Calculations on orthorhombic La3RuAu in Pnma, no. 62 with r2SCAN yield a volume per atom of 29.0 Å³ per atom. Calculations on monoclinic FeRh2Se4 in C2/m, no. 12 with r2SCAN yield a volume per atom of 19.1 Å³ per atom. Calculations on monoclinic C6H16BrN in P2_1, no. 4 with r²SCAN+rVV10 yield a volume per atom of 8.8 Å³ per atom. Experimentally, C6H16BrN (P21) has a volume of 9.36 Å³/atom (295 K, diffraction). Calculations on cubic Ba2ScOsO6 in Fm-3m, no. 225 with r2SCAN yield a volume per atom of 13.6 Å³ per atom. With r2SCAN, we obtain for tetragonal Y2AgIn8 in P4/mmm, no. 123 a volume per atom of 24.6 Å³ per atom. With r²SCAN+rVV10, we obtain for FrGaP in Immm a volume per atom of 33.4 Å³ per atom. With r2SCAN, we obtain for tetragonal ZrTaNb2 in P4/mmm, no. 123 a volume per atom of 19.2 Å³ per atom. With r²SCAN+rVV10, we obtain for monoclinic As4Se2S3 in C2/c, no. 15 a volume per atom of 25.6 Å³ per atom. Calculations on monoclinic PdPtBi in C2/m, no. 12 with r2SCAN yield a volume per atom of 20.1 Å³ per atom. Calculations on hexagonal SmCuAl in P-62m, no. 189 with r2SCAN yield a volume per atom of 19.8 Å³ per atom. With r²SCAN+U+rVV10, we obtain for triclinic TlCu2RuCl8 in P-1, no. 2 a volume per atom of 23.9 Å³ per atom. With r2SCAN, we obtain for orthorhombic La6AuZn2 in Fmmm, no. 69 a volume per atom of 30.8 Å³ per atom.